DFT results

When niobium oxide (Nb₄O₅) (space group P4₂/nmc, tetragonal) is calculated with r²SCAN, the maximum magnetic moment on an individual atom is 0.17 μ_B, the saturation magnetisation μ_0M_s is 0.00 T and the energy gain of the FM state over the most stable alternative spin configuration is -13 meV per magnetic atom.

When iron oxide (Fe₄O₅) (space group Cmcm, orthorhombic) is calculated with r2SCAN+U, the maximum magnetic moment on an individual atom is 3.96 μ_B, the saturation magnetisation μ_0M_s is 0.00 T and the energy gain of the FM state over the most stable alternative spin configuration is -90 meV per magnetic atom.

We ran r2SCAN+U on gallium vanadium oxide (Ga₂V₃O₈) (space group C2/c, monoclinic) (remark: the magnetic order is undecided) and found that its maximum magnetic moment on an individual atom is 1.48 μ_B, its saturation magnetisation μ_0M_s is 0.08 T and its energy gain of the FM state over the most stable alternative spin configuration is -22 meV per magnetic atom.

When the Fe-Ni compound FeNi₈ (space group I4/mmm, tetragonal) is calculated with r²SCAN, the maximum magnetic moment on an individual atom is 3.11 μ_B, the saturation magnetisation μ_0M_s is 1.05 T, the magnitude of the spin polarization at the Fermi level is 58 % and the energy gain of the FM state over the most stable alternative spin configuration is 57 meV per magnetic atom.

We ran r²SCAN on Sr₂ScCrAsO₃ (space group P4/nmm, tetragonal) and found that its maximum magnetic moment on an individual atom is 3.11 μ_B, its saturation magnetisation μ_0M_s is 0.00 T, its magnitude of the spin polarization at the Fermi level is 0.00 % and its energy gain of the FM state over the most stable alternative spin configuration is -197 meV per magnetic atom.

When manganese cobalt boride (MnCo₃B₄) (space group Pm, monoclinic) is calculated with r²SCAN, the maximum magnetic moment on an individual atom is 2.19 μ_B, the saturation magnetisation μ_0M_s is 0.42 T, the magnitude of the spin polarization at the Fermi level is 64 % and the energy gain of the FM state over the most stable alternative spin configuration is 12 meV per magnetic atom. In the lab, Co0.75Mn0.25B (alloy, Pnma) shows a saturation moment per atom of 0.2646 μB (VSM).

When Co2Si (space group Pnma) is calculated with r2SCAN+rVV10, the maximum magnetic moment on an individual atom is 1.06 μ_B, the saturation magnetisation μ_0M_s is 0.57 T, the magnitude of the spin polarization at the Fermi level is 26 % and the energy gain of the FM state over the most stable alternative spin configuration is 16 meV per magnetic atom.

When Mn2Te3O8 (space group C2/c) is calculated with r2SCAN+U, the maximum magnetic moment on an individual atom is 4.17 μ_B, the saturation magnetisation μ_0M_s is 0.00 T and the energy gain of the FM state over the most stable alternative spin configuration is -11 meV per magnetic atom.

When manganese cobalt silicide (Mn₃Co₄Si) (space group R3̄m, rhombohedral) is calculated with r²SCAN, the maximum magnetic moment on an individual atom is 3.12 μ_B, the saturation magnetisation μ_0M_s is 1.69 T, the magnitude of the spin polarization at the Fermi level is 100 % and the energy gain of the FM state over the most stable alternative spin configuration is 23 meV per magnetic atom.

We ran r²SCAN on MgMn2O4 (space group I41/amd) and found that its maximum magnetic moment on an individual atom is 3.24 μ_B, its saturation magnetisation μ_0M_s is 0.00 T and its energy gain of the FM state over the most stable alternative spin configuration is -70 meV per magnetic atom. When MgMn2O4 (phase not stated) is measured, the saturation moment per atom is 0.029 μB (4.2 K, approximate).

When MnInBr3 (space group Pnma) is calculated with r2SCAN+U+rVV10, the maximum magnetic moment on an individual atom is 4.52 μ_B, the saturation magnetisation μ_0M_s is 0.00 T and the energy gain of the FM state over the most stable alternative spin configuration is -1 meV per magnetic atom.

We ran r²SCAN on Mn₂CrI₄Br₂ (space group C2/m, monoclinic) and found that its maximum magnetic moment on an individual atom is 4.51 μ_B, its saturation magnetisation μ_0M_s is 0.00 T and its energy gain of the FM state over the most stable alternative spin configuration is -6 meV per magnetic atom.

We ran r²SCAN on calcium bismuth manganese oxide (Ca₂BiMnO₆) (space group P2₁/c, monoclinic) and found that its maximum magnetic moment on an individual atom is 2.66 μ_B and its energy gain of the FM state over the most stable alternative spin configuration is -18 meV per magnetic atom.

We ran r2SCAN+U+rVV10 on strontium vanadium chloride (Sr₂VCl₆) (space group C2/m, monoclinic) (remark: the magnetic order is undecided) and found that its maximum magnetic moment on an individual atom is 2.52 μ_B, its saturation magnetisation μ_0M_s is 0.15 T and its energy gain of the FM state over the most stable alternative spin configuration is 0.0 meV per magnetic atom.

We ran r2SCAN+U on Mn3(AsO4)2 (space group P21/c) (remark: the magnetic order is undecided) and found that its maximum magnetic moment on an individual atom is 4.25 μ_B, its saturation magnetisation μ_0M_s is 0.34 T and its energy gain of the FM state over the most stable alternative spin configuration is -9 meV per magnetic atom.

We ran r²SCAN on PbVO3 (space group P4mm) and found that its maximum magnetic moment on an individual atom is 0.69 μ_B, its saturation magnetisation μ_0M_s is 0.00 T and its energy gain of the FM state over the most stable alternative spin configuration is -19 meV per magnetic atom.

When the Rh-Mn-Pb compound Rh₂MnPb (space group Fm3̄m, cubic) is calculated with r²SCAN, the maximum magnetic moment on an individual atom is 4.08 μ_B, the saturation magnetisation μ_0M_s is 0.91 T and the magnitude of the spin polarization at the Fermi level is 58 %. As measured, it has a saturation moment per atom of 1.03 μB (L2_1).

We ran r²SCAN on Li2MnSnO4 (space group Pc) and found that its maximum magnetic moment on an individual atom is 3.96 μ_B, its saturation magnetisation μ_0M_s is 0.00 T and its energy gain of the FM state over the most stable alternative spin configuration is -3 meV per magnetic atom.

We ran r²SCAN on L10 NiPt (space group P4/mmm) and found that its maximum magnetic moment on an individual atom is 0.98 μ_B, its saturation magnetisation μ_0M_s is 0.57 T, its magnitude of the spin polarization at the Fermi level is 61 % and its energy gain of the FM state over the most stable alternative spin configuration is 36 meV per magnetic atom. In experiments on Ni0.5Pt0.5 (alloy, Fm-3m), the ordered moment is 0.28 μB (for Ni, magnetic diffuse neutron scattering) and the saturation moment per atom is 0.22 μB (average moment per atom).

When BaZnMoF7 (space group P21/c) is calculated with r²SCAN (remark: the magnetic order is undecided), the maximum magnetic moment on an individual atom is 1.66 μ_B, the saturation magnetisation μ_0M_s is 0.00 T and the energy gain of the FM state over the most stable alternative spin configuration is 0.0 meV per magnetic atom.

We ran r²SCAN on the Mg-Mn-Ni compound Mg₃MnNi₂ (space group Fd3̄m, cubic) (remark: the magnetic order is undecided) and found that its maximum magnetic moment on an individual atom is 3.39 μ_B, its saturation magnetisation μ_0M_s is 0.48 T, its magnitude of the spin polarization at the Fermi level is 15 % and its energy gain of the FM state over the most stable alternative spin configuration is 2 meV per magnetic atom.

We ran r²SCAN on the Mn-Be compound MnBe₃ (space group P4/mmm, tetragonal) and found that its maximum magnetic moment on an individual atom is 1.74 μ_B, its saturation magnetisation μ_0M_s is 0.00 T, its magnitude of the spin polarization at the Fermi level is 0.00 % and its energy gain of the FM state over the most stable alternative spin configuration is -15 meV per magnetic atom.

We ran PBEsol on zirconium manganese silicide (ZrMnSi₂) (space group Immm, orthorhombic) and found that its maximum magnetic moment on an individual atom is 1.41 μ_B, its saturation magnetisation μ_0M_s is 0.00 T, its magnitude of the spin polarization at the Fermi level is 0.00 % and its energy gain of the FM state over the most stable alternative spin configuration is -8 meV per magnetic atom.

When bismuth ruthenium oxide (BiRu₂O₆) (space group P3̄1m, trigonal) is calculated with r²SCAN, the maximum magnetic moment on an individual atom is 1.29 μ_B, the saturation magnetisation μ_0M_s is 0.00 T and the energy gain of the FM state over the most stable alternative spin configuration is -39 meV per magnetic atom.

We ran r2SCANh on ludwigite-type Cu₂GaO₂(BO₃) and found that its maximum magnetic moment on an individual atom is 0.73 μ_B, its saturation magnetisation μ_0M_s is 0.00 T and its energy gain of the FM state over the most stable alternative spin configuration is -6 meV per magnetic atom.

We ran r²SCAN on copper palladium oxide (CuPdO₂) (space group Pmna, orthorhombic) and found that its maximum magnetic moment on an individual atom is 0.58 μ_B, its saturation magnetisation μ_0M_s is 0.00 T and its energy gain of the FM state over the most stable alternative spin configuration is -50 meV per magnetic atom.

We ran r2SCAN+U on Fe2Al2Sb2O9 (space group Pbam) and found that its maximum magnetic moment on an individual atom is 3.97 μ_B, its saturation magnetisation μ_0M_s is 0.00 T and its energy gain of the FM state over the most stable alternative spin configuration is -13 meV per magnetic atom.

When the Hf-Os-Ir compound Hf₄Os₃Ir (space group Im3̄m, cubic) is calculated with r²SCAN (remark: the magnetic order is undecided), the maximum magnetic moment on an individual atom is 0.08 μ_B, the saturation magnetisation μ_0M_s is 0.01 T, the magnitude of the spin polarization at the Fermi level is 3 % and the energy gain of the FM state over the most stable alternative spin configuration is 0.0 meV per magnetic atom.

We ran rev-vdW-DF2 on lithium strontium germanide (LiSr₂Ge) (space group R3m, rhombohedral) (remark: the magnetic order is undecided) and found that its maximum magnetic moment on an individual atom is 0.04 μ_B, its saturation magnetisation μ_0M_s is 0.04 T and its magnitude of the spin polarization at the Fermi level is 45 %.

We ran r²SCAN on the Ta-Co-Ni compound TaCoNi₂ (space group Pmmn, orthorhombic) and found that its maximum magnetic moment on an individual atom is 1.39 μ_B, its saturation magnetisation μ_0M_s is 0.00 T, its magnitude of the spin polarization at the Fermi level is 0.00 % and its energy gain of the FM state over the most stable alternative spin configuration is -84 meV per magnetic atom.

We ran r²SCAN on the Fe-Ir compound Fe₅Ir₃ (space group P4/mmm, tetragonal) and found that its maximum magnetic moment on an individual atom is 3.29 μ_B, its saturation magnetisation μ_0M_s is 2.05 T, its magnitude of the spin polarization at the Fermi level is 33 % and its energy gain of the FM state over the most stable alternative spin configuration is 41 meV per magnetic atom.

When orthorhombic LaTiO₃ (space group Pnma, orthorhombic) is calculated with r2SCANh, the maximum magnetic moment on an individual atom is 0.63 μ_B, the saturation magnetisation μ_0M_s is 0.00 T and the energy gain of the FM state over the most stable alternative spin configuration is -11 meV per magnetic atom. As measured, it has an ordered moment of 0.45 μB (orthorhombic, for Ti, 10 K). As measured, LaTiO3 (phase not stated) has a saturation moment per atom of 0.0014 μB (4.2 K, weak ferromagnet).